DFT results

In3Al2As5 in Cm, Te substituting for As (site 2 of 5), 1 in 15; PBEsol; substitution energy E_sub: 0.76 eV
B11 TiCu; BLYP; mean density of states in a window of roughly ±0.2 eV centred on EF: 0.633 states/eV per atom; average band velocity magnitude at EF: 3.820 10⁵ m/s
Nb6InPb in Pm-3; r2SCAN; ρ: 9.651 g/cm3; average distance from each atom to its closest neighbor: 2.734 Å; a: 5.329 Å; Pb–neighbour distance averaged over the 12 closest atoms: 2.982 Å; In–neighbour distance averaged over the 12 closest atoms: 2.976 Å
orthorhombic zirconium titanium silicide (ZrTiSi4) in No. 22, (110) face, 8.6 Å film; PBE; mean density of states in a window of roughly ±0.2 eV centred on EF: 0.607 states/eV per atom
cubic copper oxide (Cu2O) in No. 224, neutral native oxygen interstitial (O_i), 24-atom cell, Cu-rich; BLYP (remark: doubtful: it includes the strain energy of another functional's geometry); defect formation enthalpy ΔHf: 2.22 eV
CaZn4Pd in Cmmm; PET-OMat-S (machine-learned potential); bulk modulus K: 72 GPa
Au(111), 14.1 Å film; PBE+SOC; mean density of states in a window of roughly ±0.2 eV centred on EF: 0.303 states/eV per atom
HfZr2TaS8 in P3m1; PBE+D3(BJ); V/N: 20.8 Å³ per atom
rhombohedral HfZrCN(11-20) in No. 160, 6.5 Å film; PBE (remark: doubtful); mean density of states in a window of roughly ±0.2 eV centred on EF: 0.502 states/eV per atom
rhombohedral In5PAs4(11-20) in No. 160, 6.4 Å film; PET-OMat-S (machine-learned potential); specific surface energy: 0.49 J m⁻²
low quartz (SiO2); PBEsol; E_form: -2.88 eV per atom [measured: formation enthalpy -910.94 kJ/mol (alpha, 298 K)]
monoclinic LaTaO4(001), 3.8 Å film; revPBE (remark: doubtful: it includes the strain energy of another functional's geometry); specific surface energy: 0.49 J m⁻²
orthorhombic HfPtS2Se2(110) in No. 44, 15.8 Å film; PET-OMat-S (machine-learned potential); specific surface energy: 0.46 J m⁻²
Ti2NbCN2 in Imm2; r2SCAN; mean density of states in a window of roughly ±0.4 eV centred on EF: 0.357 states/eV per atom
trigonal copper gallium indium oxide (Cu2GaInO4) in No. 164; PBEsol; a: 3.137 Å; unit cell dimension c: 11.54 Å
tetragonal calcium beryllium zinc germanide (CaBeZnGe2) in No. 129, (100) face, 8.1 Å film; LDA; work function φ: 4.21 eV
Cd2SSe in P4/nmm, (100) surface, 8.0 Å film; PBEsol; IP: 5.32 eV
hexagonal Al2CO(11-20) in No. 187, 5.2 Å film; PBE; conduction band minimum below the vacuum level: 2.77 eV
Sn4C3Ge in P3m1, (11-20) surface, 3.8 Å film; PBE; average distance from each atom to its closest neighbor: 2.142 Å; geometric slab thickness excluding atomic radii: 3.518 Å; minimum atomic pair distance r_min: 2.068 Å
CuAu-I ordered InGaAs2, neutral arsenic monovacancy (V_As), 32-atom cell, from the pure elements; PET-OMat-S (machine-learned potential); defect formation enthalpy ΔHf: 2.12 eV
chalcopyrite MgSiAs2 in No. 122; HSEsol; calculated VBM–CBM gap: 1.72 eV [measured: optical gap 1.83 eV (at an unstated temperature)]
tetragonal Hg2TeSe in No. 115; PBE (remark: doubtful: it includes the strain energy of another functional's geometry); energy of mixing ΔE_mix (reference states: HgTe and HgSe, both in space group F-43m): 10.63 meV atom⁻¹
tetragonal KNa2BN2 in No. 139, lead substituting for sodium (Pb_Na), 1 in 10; LDA (remark: doubtful: the moment doesn't fit the electron count, so bands are partly filled on this k-mesh); total spin moment per cell: 0.847 μB; maximum site-projected spin moment: 0.119 μB
sanmartinite (ZnWO4); PBE; a: 4.739 Å; b-axis length: 5.819 Å; unit cell dimension c: 4.978 Å [measured: a = 4.693, b = 5.721, c = 4.928 Å (diffraction, on the paper's own axes)]
CdTiBr3Cl3, sheet; PBEsol (remark: doubtful: the cell and its end members may not have kept one structure); mixing enthalpy ΔH_mix with respect to CdTiCl6 and CdTiBr6 in the same 2D structure: -2.237 meV atom⁻¹
La2CCl in R-3m, (11-20) surface, 3.8 Å film; SevenNet-l3i5 (machine-learned potential); specific surface energy: 0.35 J m⁻²
hexagonal hafnium tantalum niobium nitride (HfTa2NbN4) in No. 187, tungsten substituting for hafnium (W_Hf), 1 in 4; PBE; mean density of states in a window of roughly ±0.4 eV centred on EF: 0.242 states/eV per atom
Co, (111) film, about 8 Å thick, with Ag for the outermost Co; PBEsol; net spin moment: 0.82 Bohr magnetons per atom
rock-salt TaC in Fm-3m, neutral Ta vacancy, 32-atom cell, C-rich; PET-OMat-S (machine-learned potential); defect formation enthalpy ΔHf: 2.26 eV
ScYO3 in C2/m; PBEsol; V/N: 12.1 Å³ per atom
monoclinic indium gallium nitride (In2GaN3) in No. 12, neutral gallium monovacancy (V_Ga), under +2.25% of biaxial strain in the (10-10) plane ({211} on the underlying cubic axes), 24-atom cell, from the pure elements; PBE (remark: doubtful: it includes the strain energy of another functional's geometry); defect formation enthalpy ΔHf: 4.74 eV
tetragonal gallium arsenide (GaAs) in No. 119, neutral native arsenic interstitial (As_i), under -3% of biaxial strain in the (001) plane, 32-atom cell; PBEsol; calculated largest energy gap near the Fermi level: 0.622 eV; calculated energy of the lowest unoccupied state relative to the highest occupied state: 0.000 eV [measured: undoped GaAs (zincblende, F-43m): band gap 1.4 eV]